Calculated properties

With PBEsol, we obtain for Nb2W5 (R-3m) ((0001) in-plane biaxial strain of +0.5%) (remark: without LO-TO splitting) a highest Γ-point phonon frequency of 244 cm⁻¹.

Calculations on STeTlY (R3m) with r²SCAN (remark: without LO-TO splitting) yield a highest Γ-point phonon frequency of 219 cm⁻¹.

Calculations on CoNbSi (F-43m) with PET-OMat-S (machine-learned potential) (remark: without LO-TO splitting) yield a highest Γ-point phonon frequency of 320 cm⁻¹.

With LDA, we obtain for CdKP (P-6m2) (remark: without LO-TO splitting) a highest Γ-point phonon frequency of 308 cm⁻¹.

With r²SCAN, we obtain for C2Sr-II (remark: without LO-TO splitting) a highest Γ-point phonon frequency of 1914 cm⁻¹. Measurements on C2Sr (I4/mmm) find a highest zone-centre phonon of 1850 cm⁻¹ (powder).

Calculations on RbTlCuAuI4 (C2) with HSE12s (remark: without LO-TO splitting) yield a highest Γ-point phonon frequency of 237 cm⁻¹.

With r²SCAN, we obtain for CoCu8 (I4/mmm) (remark: without LO-TO splitting) a highest Γ-point phonon frequency of 241 cm⁻¹.

Calculations on CGe4Si3 (Pm) ((100) in-plane biaxial strain of -3.6%) with r²SCAN (remark: without LO-TO splitting) yield a highest Γ-point phonon frequency of 595 cm⁻¹.

With PBEsol, we obtain for In4AlAs2Sb3 (Imm2) (remark: without LO-TO splitting) a highest Γ-point phonon frequency of 312 cm⁻¹.

Calculations on CuMgSc (I4mm) with r²SCAN (remark: without LO-TO splitting) yield a highest Γ-point phonon frequency of 258 cm⁻¹.

With r²SCAN, we obtain for CrMoNi8 (P4/m) (remark: without LO-TO splitting) a highest Γ-point phonon frequency of 280 cm⁻¹.

Calculations on ordered Ga0.75Al0.25As (P3m1) with PBEsol (remark: without LO-TO splitting) yield a highest Γ-point phonon frequency of 364 cm⁻¹.

Calculations on TiPH (F-43m) with HSE06 (remark: without LO-TO splitting) yield a highest Γ-point phonon frequency of 420 cm⁻¹.

With PET-OMat-S (machine-learned potential), we obtain for Hg4ZnSe2Te3 (R3m) (remark: without LO-TO splitting) a highest Γ-point phonon frequency of 168 cm⁻¹.

Calculations on Mg2RaS2Se (Immm) with PET-MAD-S 1.6 (machine-learned potential) (remark: without LO-TO splitting) yield a highest Γ-point phonon frequency of 313 cm⁻¹.

With PET-OMat-S+D3(BJ) (machine-learned potential), we obtain for CuGa2LiS2Se2 (C2) ((010) in-plane biaxial strain of +1.2%) (remark: without LO-TO splitting) a highest Γ-point phonon frequency of 422 cm⁻¹.

Calculations on Ag3Mg2Sc2 (R-3m) with PET-MAD-S 1.6 (machine-learned potential) (remark: without LO-TO splitting) yield a highest Γ-point phonon frequency of 255 cm⁻¹.

With PET-MAD-S 1.6 (machine-learned potential), we obtain for Al3GaIn3Sb7 (R3m) (remark: without LO-TO splitting) a highest Γ-point phonon frequency of 318 cm⁻¹.

With PET-OMat-S (machine-learned potential), we obtain for Rb3AuCl2 (I4/mmm) (remark: without LO-TO splitting) a highest Γ-point phonon frequency of 118 cm⁻¹.

Calculations on NW2 (R-3m) (at p = 8 GPa) with HSE06 (remark: without LO-TO splitting) yield a highest Γ-point phonon frequency of 692 cm⁻¹.

Calculations on Hf4N2PSn (P-6m2) with PBEsol (remark: without LO-TO splitting) yield a highest Γ-point phonon frequency of 516 cm⁻¹.

With PBEsol, we obtain for Cd2Hg2MgTe5 (R3m) (+2% biaxial strain in (0001), no Poisson relaxation) (remark: without LO-TO splitting) a highest Γ-point phonon frequency of 242 cm⁻¹.

With PET-MAD-S 1.6 (machine-learned potential), we obtain for YAgSSe (R-3m) (remark: without LO-TO splitting) a highest Γ-point phonon frequency of 295 cm⁻¹.

Calculations on SrN2 (C2/c) with PET-MAD-S 1.6 (machine-learned potential) (remark: without LO-TO splitting) yield a highest Γ-point phonon frequency of 1562 cm⁻¹.

Calculations on FNO (P212121) (at p = 4.5 GPa) with r2SCAN+D3(BJ) (remark: doubtful: the cells may differ in a second way, such as a distortion that only some of them made, so their differences needn't come from the stated change; without LO-TO splitting) yield a highest Γ-point phonon frequency of 2179 cm⁻¹.

Calculations on HfO2 (Pmn21) with PBEsol (remark: without LO-TO splitting) yield a highest Γ-point phonon frequency of 693 cm⁻¹. In experiments on HfO2 (P21/c), the highest zone-centre phonon is 773 cm⁻¹ (Raman scattering).

With HSE06, we obtain for MgY3N (Pm-3m) (+3% biaxial strain in the (001) plane) (remark: without LO-TO splitting) a highest Γ-point phonon frequency of 369 cm⁻¹.

Calculations on MgO3Zn2 (Cmc21) with r²SCAN (remark: without LO-TO splitting) yield a highest Γ-point phonon frequency of 607 cm⁻¹.

With LDA, we obtain for RbICl2 (R-3m) (remark: without LO-TO splitting) a highest Γ-point phonon frequency of 271 cm⁻¹.

Calculations on CdSiF6 (R-3) (-2% biaxial strain in the (10-10) plane) with PBEsol (remark: without LO-TO splitting) yield a highest Γ-point phonon frequency of 693 cm⁻¹.

Calculations on CdHgSe4Zn2 (P-42m) ([110], [001] shear strain component = +3%) with MACE-MPA-0 (machine-learned potential) (remark: without LO-TO splitting) yield a highest Γ-point phonon frequency of 185 cm⁻¹.

Calculations on MgAgZn2Se4 (I-42m) with HSE06 (remark: without LO-TO splitting) yield a highest Γ-point phonon frequency of 277 cm⁻¹.